DFT results

SrLaMgRuO6 [R3]
functional: r²SCAN
cell volume per atom: 12.2 Å3/atom

Li2PbO2 [No. 44]
functional: r²SCAN
cell volume per atom: 12.1 Å3/atom

Ag2Te [No. 214]
functional: GGA-PBE
cell volume per atom: 137.5 Å3/atom
observed: Ag2Te (P21/c): volume = 22.58 Å³/atom (295 K, diffraction)

Fe4HfN5 [No. 156]
functional: r²SCAN
cell volume per atom: 11.3 Å3/atom

RbSi3As3 [No. 36], without spin polarization
functional: r²SCAN
cell volume per atom: 27.0 Å3/atom

RbLuV2O7 [No. 146]
functional: r²SCAN
cell volume per atom: 18.0 Å3/atom

Li5BiO4 [C2]
functional: r²SCAN
cell volume per atom: 10.2 Å3/atom

Na3Fe2O5 [No. 2]
functional: r2SCAN+U
cell volume per atom: 10.7 Å3/atom

BaS4O13 [No. 15]
functional: r²SCAN
cell volume per atom: 14.6 Å3/atom

LuWRe2 [No. 221], without spin polarization
functional: r²SCAN
cell volume per atom: 16.8 Å3/atom

SrZrN2 [No. 166]
functional: rev-vdW-DF2
cell volume per atom: 14.5 Å3/atom

AcCrAsF [No. 129]
functional: r²SCAN
cell volume per atom: 19.9 Å3/atom